First-principles data

1. CCrN2W2 [Amm2, orthorhombic]: PET-OMat-S (machine-learned potential) (remark: without LO-TO splitting) maximum zone-center phonon frequency (no LO-TO splitting) 738 cm-1
2. RbGaH4 [I-4m2], +1.5% shear strain between [001] and [110]: LDA calculated smallest valence-to-conduction band gap at the same k-point 3.599 eV
3. AgCuInIr [Pmmm, orthorhombic]: r²SCAN cell volume per atom 16 Å3/atom
4. GeAsO3 [Fm-3m], on the lattice of PbAsO3: AM05 calculated smallest valence-to-conduction band gap at the same k-point 1.036 eV
5. BCT-zinc(II) oxide: GGA-PBEsol cell volume per atom 12 Å3/atom [lab value: ZnO (P63mc): volume 11.90 Å³/atom (293 K, diffraction)]
6. rock-salt indium(III) nitride: GGA-PBEsol cell volume per atom 12 Å3/atom [lab value: InN (P63mc): volume 15.39 Å³/atom (diffraction)]
7. LiCdF3 [Pm-3m]: GW (G0W0 from PBE) calculated smallest valence-to-conduction band gap at the same k-point 7.220 eV
8. Na2O6TiW [R3, rhombohedral], -1.5% uniaxial strain along [11-20], other dimensions held: GGA-PBE nearest-neighbor distance averaged over all atoms 1.964 Å, minimum first-shell distance around O 1.847 Å, maximum first-shell O–neighbour separation r_max 2.047 Å
9. Hf2SSe3, sheet: HSE calculated band gap 1.5 eV
10. VTi2NiSi4 [Pm]: GGA-PBEsol (remark: doubtful: it includes the strain energy of another functional's geometry) E_form -0.5 eV atom⁻¹
11. Pb7SSe3Te3 [Cm, monoclinic]: GFN1-xTB (tight binding) cell volume per atom 27 Å3/atom
12. CuNiTe2 [R-3m]: GGA-PBEsol density 8.355 g/cm³, nearest-neighbor distance averaged over all atoms 2.628 Å, lattice parameter a 3.744 Å, lattice constant c 18.54 Å, average nearest-neighbor distance at the 6-coordinate Cu site 2.719 Å